DFT results

crystal; symmetry; case; functional; result; experiment
K2HgSn; Cmcm; -; DFT-PBE; theoretical minimum direct energy gap 0.27 eV; -
YBO3; R-3c, no. 167; -; DFT-r2SCAN; "volumetric mass density 4.13 g/cm^3; decomposition energy (negative if stable) 32 meV per atom; cohesive energy of the solid 7.11 eV per atom"; -
SrICl; P-62m, no. 189; -; DFT-HSE06; theoretical minimum direct energy gap 4.82 eV; -
Li2AgCuO4; P2/c, no. 13; without spin polarization; DFT-r2SCAN; "volumetric mass density 5.09 g/cm^3; cohesive energy of the solid 3.70 eV per atom"; -
RhSbAs; Pmn2_1, no. 31; -; r2SCAN+rVV10; formation energy from the elements -0.49 eV per atom; -
Ni2GeF8; C2/m, no. 12; -; r2SCAN+rVV10; net magnetic moment μ 0.00 μB/atom; -
FeNiPt2; I4/mmm, no. 139; -; r2SCAN with spin-orbit coupling, self-consistent; "K (self-consistent r2SCAN+SOC) 2.75 MJ/m³; self-consistent r2SCAN magnetic anisotropy energy per magnetic atom 0.464 meV"; -
SrAu2Al2; P4/nmm, no. 129; -; DFT-r2SCAN; "volumetric mass density 8.38 g/cm^3; cohesive energy of the solid 3.86 eV per atom; DOS at the Fermi level 0.45 per eV per atom"; -
AuHg3As2Cl; R-3m, no. 166; -; DFT-HSE06; theoretical bandgap 1.10 eV; -
ZnCoCrO4; P-4m2; -; r2SCAN+U; average volume per atom 9.8 Å3/atom; -
GeC4F4; P21212; -; r2SCAN+rVV10; "volumetric mass density 3.29 g/cm^3; decomposition energy (negative if stable) 44 meV per atom; cohesive energy of the solid 5.66 eV per atom; DOS at the Fermi level 0.06 per eV per atom"; -
TiW2B4C; P63/mmc; -; DFT-r2SCAN; net magnetic moment μ 0.00 μB/atom; -
LiCo3S4; I-42m, no. 121; -; DFT-r2SCAN; net magnetic moment μ 0.25 μB/atom; -
Ti2CoGa; F-43m; -; DFT-r2SCAN; net magnetic moment μ 0.50 μB/atom; -
Tl2Si(BO3)2; R-3m; -; DFT-r2SCAN; net magnetic moment μ 0.00 μB/atom; -
Li4Ba7Co4O17; P-43m, no. 215; -; r2SCAN+U; "maximum local moment m_max 2.96 μB; volume magnetization μ0M 0.00 T; energetic preference for ferromagnetism over the lowest-lying alternative ordering -16 meV per magnetic atom"; -
K2W3O9; P4/mmm, no. 123; -; DFT-r2SCAN; net magnetic moment μ 0.00 μB/atom; -
ThRhSb; F-43m; -; optB86b-vdW; "volumetric mass density 10.15 g/cm^3; decomposition energy (negative if stable) -50 meV per atom"; -
CsNaSiF6; F-43m, no. 216; -; r2SCAN0; "theoretical minimum direct energy gap 10.65 eV; volumetric mass density 3.42 g/cm^3; decomposition energy (negative if stable) 73 meV per atom"; -
Ca2MnTaO6; P2_1/m, no. 11; -; r2SCAN+U; donor d-state share of the VB top or acceptor d-state share of the CB bottom (whichever is smaller) 3 %; -
TaNi4; I4/m, no. 87; -; DFT-PBE; net magnetic moment μ 0.00 μB/atom; -
BaFe2Se2S2; Cm, no. 8; -; DFT-r2SCAN; average volume per atom 24.7 Å3/atom; -
Na2WO4; P2/c, no. 13; -; DFT-PBE; formation energy from the elements -2.06 eV per atom; Na2WO4 (Fd-3m): formation enthalpy -1542 kJ/mol, or -2.283 eV/atom (298 K, Kubaschewski's thermochemical tables)
Mg3WN4; Cmcm, no. 63; -; DFT-PBEsol; theoretical bandgap 3.02 eV; -
Ag(AsF6)F; P2_1/m, no. 11; -; DFT-r2SCAN; "volumetric mass density 3.93 g/cm^3; decomposition energy (negative if stable) -14 meV per atom; cohesive energy of the solid 3.29 eV per atom"; -
LiAg2F6; Pc, no. 7; -; DFT-r2SCAN; "maximum local moment m_max 0.42 μB; volume magnetization μ0M 0.00 T; energetic preference for ferromagnetism over the lowest-lying alternative ordering -4 meV per magnetic atom"; -
MgRhGe; P4/nmm; -; DFT-r2SCAN; "volumetric mass density 6.49 g/cm^3; DOS at the Fermi level 0.41 per eV per atom"; -
NaBa2Sb; Fm-3m, no. 225; -; DFT-HSE06; theoretical bandgap 0.00 eV; -
Ni2CrO5; I4_1/amd, no. 141; -; DFT-r2SCAN; average volume per atom 11.3 Å3/atom; -
Rh2CuSi; Fm-3m, no. 225; compare: mixture; LDA against the same mixture; energy above the competing phase assemblage in the local-density approximation -1 meV per atom; -
Ca2RuOs2B5; C2, no. 5; -; DFT-r2SCAN; theoretical bandgap 0.00 eV; -
K4Fe3F12; R-3m; -; r2SCAN+U; formation energy from the elements -2.87 eV per atom; -